According to PBE+D3(BJ), Sb₄SSe₃I₄ (Pm, No. 6) has an average volume per atom of 30.2 A^3/atom.

According to PBEsol, Ag3AlO3 (R32) has an average volume per atom of 14.2 A^3/atom.

According to rev-vdW-DF2, ordered PbS₀.₃₇₅Se₀.₆₂₅ (Pm, No. 6) ((001)-plane biaxial strain: +1.6%) has an average volume per atom of 29.1 A^3/atom.

At the SevenNet-l3i5 (machine-learned potential) level, BaSn3 (Pm-3m) shows an average volume per atom of 31.2 A^3/atom. Experiment gives BaSn3 (P63/mmc) a volume of 30.93 Å³/atom (120 K, diffraction).